Computed values

Y3InO (space group Pm-3m) by DFT-r2SCAN (remark: without LO-TO splitting) -> top zone-centre optical mode 385 cm^-1
Ti3TaC2As2 (space group P3m1) by DFT-PBEsol (remark: without LO-TO splitting) -> top zone-centre optical mode 634 cm^-1
tetragonal Ba2SeH2 (space group I4/mmm, #139), biaxially strained by -1% in the (100) plane by DFT-PBEsol (remark: without LO-TO splitting) -> top zone-centre optical mode 868 cm^-1
hexagonal SnHgYb (space group P63mc, #186), biaxially strained by +2% in the (0001) plane by MACE-MPA-0 (machine-learned potential) (remark: without LO-TO splitting) -> top zone-centre optical mode 120 cm^-1
WVC2 (space group P-6) by PET-OMat-S (machine-learned potential) (remark: without LO-TO splitting) -> top zone-centre optical mode 799 cm^-1
TiCu3Al4 (space group P4/mmm) by SevenNet-l3i5 (machine-learned potential) (remark: doubtful: it relaxed to a cell whose proportions differ from the given one's by over 8%; without LO-TO splitting) -> top zone-centre optical mode 314 cm^-1
Al2B3N5 (space group I-4m2), at 4 GPa by r2SCAN+D4 (remark: without LO-TO splitting) -> top zone-centre optical mode 1157 cm^-1
trigonal Cd6SSeTe4 (space group P3m1, #156) by Stillinger-Weber (force field) (remark: without LO-TO splitting) -> top zone-centre optical mode 335 cm^-1
monoclinic Cu2BeBrCl3 (space group Cm, #8) by DFT-r2SCAN (remark: without LO-TO splitting) -> top zone-centre optical mode 531 cm^-1
SiSe2 (space group P-3m1) by vdW-DF-cx (remark: without LO-TO splitting) -> top zone-centre optical mode 461 cm^-1; vs experimental value: SiSe2 (bulk chain structure of edge-sharing tetrahedra, Ibam): highest zone-centre phonon 515 cm⁻¹ (Raman)
hexagonal Al3NiTa2 (space group P63/mmc, #194) by EAM (force field) (remark: doubtful: it relaxed to a cell whose proportions differ from the given one's by over 8%; without LO-TO splitting) -> top zone-centre optical mode 448 cm^-1
ScGe (space group Cmcm), +1.6% biaxial strain in the (001) plane by PET-MAD-S 1.6 (machine-learned potential) (remark: without LO-TO splitting) -> top zone-centre optical mode 256 cm^-1